HSE06 gives monoclinic Co6 Ir1 Ni2 Pt1 (space group Pm) a magnetic moment per atom of 1.44 μB/atom.
r2SCAN gives orthorhombic C2 Ni1 Yb1 (space group Amm2) (remark: 4f moments left out) a magnetic moment per atom of 0.00 μB/atom.
PBEsol predicts that BaSrLa2Co4O10 (space group I4/mmm) has a magnetic moment per atom of 0.39 μB/atom.
MS1 predicts that Cu4CoSn2S7 (space group C2) (remark: not the ground state) has a magnetic moment per atom of 0.21 μB/atom.
r2SCAN predicts that inverse Heusler Fe2CoGe has a magnetic moment per atom of 1.47 μB/atom. In the lab, it shows a saturation moment per atom of 1.25 μB (polycrystal, 5 K, SQUID magnetometry at 5 T).
PBEsol predicts that the (11-20) surface of KIrF6 (space group R-3m) (7.6 Å film) has a magnetic moment per atom of 0.25 μB/atom.
r2SCAN gives the (1 1 0) surface of tetragonal Al1 Ti5 Zn4 (space group P4/mmm) (7.9 Å film) (remark: doubtful) a magnetic moment per atom of 0.55 μB/atom.
r2SCAN predicts that rhombohedral Fe2 La1 Si1 (space group R3m) has a magnetic moment per atom of 0.79 μB/atom.
PBEsol predicts that the (001) surface of Cs2VF4 (space group I4/mmm) (7.3 Å film) (remark: not the ground state; doubtful: the k-mesh, or the interpolation on it, may be too coarse) has a magnetic moment per atom of 0.42 μB/atom.
HSE06 predicts that the (1 0 0) surface of tetragonal Fe1 Ni1 Pt2 (space group I-4m2) (5.6 Å film) has a magnetic moment per atom of 1.27 μB/atom.
r²SCAN+rVV10 gives the (1 1 0) surface of tetragonal Ga4 Mn1 Ru5 (space group P4/mmm) (8.4 Å film) (remark: doubtful) a magnetic moment per atom of 0.36 μB/atom.
LDA gives a sheet of 2H-vanadium diselenide (3 layers) (remark: doubtful: the smearing may have much effect on the result) a magnetic moment per atom of 0.22 μB/atom.
LDA gives the (11-20) surface of trigonal Li1 Te2 Ti1 (space group P-3m1) (9.7 Å film) a magnetic moment per atom of 0.03 μB/atom.
r2SCAN predicts that the (0 0 1) surface of orthorhombic Fe1 La1 Si2 (space group Cmcm) (10.0 Å film) has a magnetic moment per atom of 0.50 μB/atom.
r2SCAN predicts that the (1 1 0) surface of tetragonal Co2 Ga3 V1 (space group P4/mmm) (5.9 Å film) (remark: doubtful) has a magnetic moment per atom of 0.42 μB/atom.
HSE06 gives the (11-20) surface of rhombohedral Ag1 Co2 Cu1 (space group R3m) (5.2 Å film) a magnetic moment per atom of 1.02 μB/atom.
r2SCAN gives the (1 1 0) surface of tetragonal Co2 Hf1 Sc1 (space group P4/mmm) (4.4 Å film) a magnetic moment per atom of 0.11 μB/atom.
HISS predicts that cubic Po1 Tb1 (space group Fm-3m) has a magnetic moment per atom of 3.14 μB/atom.
r2SCAN gives the (1 0 0) surface of tetragonal Gd1 K1 Te4 (space group P4/nbm) (6.7 Å film) a magnetic moment per atom of 1.17 μB/atom.
PBEsol gives trigonal F18 Os2 Ru1 Zn3 (space group P3) a magnetic moment per atom of 0.25 μB/atom.
HSE03 predicts that the (11-20) surface of CrTiHfN3 (space group P3m1) (9.2 Å film) (remark: not the ground state; doubtful: the cells may be in different spin or electronic states, so their differences needn't come from the stated change) has a magnetic moment per atom of 0.39 μB/atom.
HSE06 predicts that a (101) film of Ba1 Co2 N2 (about 8 Å thick (on the ordered crystal's own axes), with Cu for the outermost Co) has a magnetic moment per atom of 0.40 μB/atom.
r2SCAN gives the (001) surface of GdRuO4 (space group P21/c) (3.6 Å film) (remark: not the ground state) a magnetic moment per atom of 1.33 μB/atom.
optPBE-vdW gives the (1 0 0) surface of monoclinic Co7 Ga3 (space group C2/m) (11.3 Å film) (remark: doubtful: the cells may differ in a second way, such as a distortion that only some of them made, so their differences needn't come from the stated change) a magnetic moment per atom of 0.78 μB/atom.
PBEsol gives hexagonal Mn1 Ni3 Sc2 (space group P63/mmc) a magnetic moment per atom of 0.47 μB/atom.
HSE06 predicts that monoclinic Cu2 Mo1 O5 (space group C2/m) has a magnetic moment per atom of 0.25 μB/atom.
HSE06 predicts that Hf2CoNi6 (space group C2/m) has a magnetic moment per atom of 0.45 μB/atom.
r2SCAN gives Co5GaB2 (space group Immm) (remark: doubtful: it relaxed to a cell whose proportions differ from the given one's by over 8%) a magnetic moment per atom of 0.75 μB/atom.
HSE12s gives the (11-20) surface of rhombohedral Fe1 Ni3 (space group R-3m) (7.4 Å film) (remark: doubtful: the run may have ended in a false, metastable or unconverged electronic or spin state) a magnetic moment per atom of 1.56 μB/atom.
HSEsol gives the (11-20) surface of trigonal Co3 Fe1 Pd2 (space group P3m1) (5.2 Å film) a magnetic moment per atom of 1.65 μB/atom.
LDA predicts that the (10-10) surface of trigonal Ba1 Co1 O8 V2 (space group P-3) (13.4 Å film) has a magnetic moment per atom of 0.08 μB/atom.
PBEsol gives tetragonal Ca1 Co1 Ge2 Ni1 (space group I-4m2) a magnetic moment per atom of 0.14 μB/atom.